{"compound": "Al2AsN", "space_group": "Cm, monoclinic", "system": "+1% biaxial strain in (010), no Poisson relaxation", "method": "revTPSS", "theoretical energy band gap [eV]": 0.00}
{"compound": "LiLaV2O7", "space_group": "I-4m2", "method": "AM05", "theoretical energy band gap [eV]": 0.27}
{"compound": "IrSn4", "space_group": "Ccce, orthorhombic", "expt.": "IrSn4 (I41/acd): band gap = 0 eV (a metal, no gap)", "method": "LAK", "theoretical energy band gap [eV]": 0.00}
{"compound": "TaVO5", "space_group": "P2/m", "system": "on the lattice of TaNbO5", "method": "r2SCAN meta-GGA", "theoretical energy band gap [eV]": 0.99}
{"compound": "CdSn5S6", "space_group": "Pm, monoclinic", "system": "ε_biax = +1.5% in the (010) plane", "method": "HSEsol", "theoretical energy band gap [eV]": 0.93}
{"compound": "Y2SiGeO7", "space_group": "Cm, monoclinic", "method": "mBJ", "theoretical energy band gap [eV]": 6.81}
{"compound": "Ge4SeS3", "space_group": "Pm", "method": "r2SCAN meta-GGA", "theoretical energy band gap [eV]": 1.12}
{"compound": "ordered Mg0.5Zn0.5O", "space_group": "P-4m2, tetragonal", "system": "ε_biax = -0.5% in the (001) plane", "expt.": "Mg0.5Zn0.5O (alloy): band gap = 4.5 eV (film, metastable solid solution)", "method": "DFT (PBEsol)", "theoretical energy band gap [eV]": 1.80}
{"compound": "Ag3Cu3Sn2", "space_group": "Pm, monoclinic", "method": "LDA+SOC", "theoretical energy band gap [eV]": 0.00}
{"compound": "ZnIn2Se4", "space_group": "Aem2", "expt.": "ZnIn2Se4 (phase not stated): band gap = 1.82 eV (one of three discrepant reported values)", "method": "revPBE", "theoretical energy band gap [eV]": 1.12}
{"compound": "MgSnO2", "space_group": "P4mm", "system": "at 6 GPa", "method": "PBE0@PBE", "theoretical energy band gap [eV]": 1.94}
{"compound": "ordered GaP0.5As0.5", "space_group": "P3m1, trigonal", "system": "ε_biax = +2.4% in the (0001) plane", "expt.": "unstrained GaP0.5As0.5 (alloy, F-43m): band gap = 2.0 eV (300 K)", "method": "DFT (PBE)", "theoretical energy band gap [eV]": 0.56}